Simulation summary

tetragonal tantalum niobium vanadium oxide TaNb<sub>2</sub>VO<sub>10</sub> [P-4], -2.4% biaxial strain parallel to (001) / DFT (PBEsol) (remark: doubtful) / mean electron effective mass 1.20 m_e
cubic PbZrO<sub>3</sub> / GLLB-SC / computed band gap 4.64 eV
monoclinic Ge<sub>6</sub>SSe<sub>2</sub>Te<sub>3</sub> [C2/m] / PET-OMat-S (machine-learned potential) / volume 24.5 Å³/atom
MgScLuGe2 [Cmmm] / SevenNet-l3i5 (machine-learned potential) / lowest optical phonon at the zone centre (negative if imaginary) 67.65 cm⁻¹
TiMoS3 [P21/m], -0.75% biaxial strain in the (001) plane / r2SCAN meta-GGA / longest distance from Mo to its first shell of neighbours 2.782 Å / strain normal to the (001) plane 0.448 %
Bi₂SSeTe, two-dimensional crystal, biaxial in-plane strain ε = +1.5% / DFT (PBEsol) / energy relative to the unstrained cell 2.854 meV/atom / mean in-plane stress, positive in tension 1.150 N/m
cuprite Cu<sub>2</sub>O, +2.4% biaxial strain parallel to (001) / GW (G0W0 from PBE) / computed band gap 0.88 eV; vs experiment: unstrained Cu2O (Pn-3m): band gap = 2.2 eV (0 K)
monoclinic chromium manganese boride CrMnB<sub>8</sub> [C2/m], +2.4% [100] uniaxial strain / DFT (PBE) / density of states within about 0.2 eV of the Fermi level 0.169 states/eV per atom / spin polarisation near the Fermi level 26.31 % / largest spin moment on one atom 0.613 μB / energy relative to the unstrained cell 6.675 meV/atom / uniaxial stress, positive in tension 12.02 GPa
K4Cd2CS2 [P4/mmm] / r2SCAN meta-GGA / density of states within about 0.2 eV of the Fermi level 0.457 states/eV per atom
cubic TiW intermetallic [Pm-3m], +2.4% [111] uniaxial strain / RPBE / volume 16.5 Å³/atom
Ru2IrNi2Al5 [P4mm], +2.25% biaxial strain in the (001) plane, other dimensions held / DFT (PBEsol) / density of states within about 0.2 eV of the Fermi level 0.468 states/eV per atom / energy relative to the unstrained cell 17.30 meV/atom / mean in-plane stress, positive in tension 9.412 GPa
trigonal ordered WSe<sub>1.25</sub>Te<sub>0.75</sub> [P3m1], -0.75% [1-100] uniaxial strain / PBE+D3(BJ) (remark: doubtful: the gap is so narrow that the bands may be inverted) / hole mass (harmonic mean over directions) 1.190 m_e
tetragonal ordered Hf<sub>0.5</sub>Zr<sub>0.5</sub>Se<sub>2</sub> [P4/nbm] / HSE06@PBE / computed smallest direct gap 1.262 eV
trigonal ordered Cd<sub>0.5</sub>Zn<sub>0.5</sub>S [P3m1] / PBE+D3(BJ) / lowest optical phonon at the zone centre (negative if imaginary) 49.03 cm⁻¹
orthorhombic vanadium tungsten nitride VW<sub>2</sub>N<sub>3</sub> [Amm2], shear strain of +4.5% between the [010] and [100] directions / r2SCAN meta-GGA / density of states within about 0.2 eV of the Fermi level 0.495 states/eV per atom / energy relative to the unstrained cell 10.93 meV/atom / shear stress 7.869 GPa
Bi2Sc4InGaN8 [Cmmm] / SevenNet-0 (machine-learned potential) / shear modulus (Hill average) 84.40 GPa / Young's modulus (Hill average) 219.6 GPa
orthorhombic ordered Mg<sub>0.75</sub>Zn<sub>0.25</sub>Se [Cmmm] / DFT (PBEsol) / computed band gap 0.38 eV
PbRu2SnO6 [P4/mmm] / DFT (PBE) (remark: doubtful: it includes the strain energy of another functional's geometry) / formation energy -0.76 eV/atom
monoclinic cobalt mercury oxide CoHg<sub>3</sub>O<sub>4</sub> [Cm] / PBEsol+U / net magnetic moment 0.00 μB/atom
monoclinic Na<sub>6</sub>ZnGa<sub>2</sub> intermetallic [C2/m] / DFT (PBEsol) / density of states within about 0.2 eV of the Fermi level 0.387 states/eV per atom
monoclinic magnesium zinc oxide Mg<sub>6</sub>ZnO<sub>7</sub> [C2/m] / DFT (PBE) (remark: doubtful: it includes the strain energy of another functional's geometry) / formation energy -2.55 eV/atom
hexagonal calcium zinc oxide Ca<sub>5</sub>ZnO<sub>6</sub> [P-6m2], +3% biaxial strain parallel to (0001) / PBE+D3 / computed smallest direct gap 2.443 eV
orthorhombic AgNiIn<sub>2</sub> intermetallic [Pmm2], at 16 gigapascals / DFT-LDA / density of states within about 0.2 eV of the Fermi level 0.363 states/eV per atom / mean Fermi velocity 7.564 10⁵ m/s
defect chalcopyrite CdGa<sub>2</sub>Se<sub>4</sub> / PET-OMat-S (machine-learned potential) / volume 27.1 Å³/atom; vs experiment: volume = 25.28 Å³/atom (diffraction)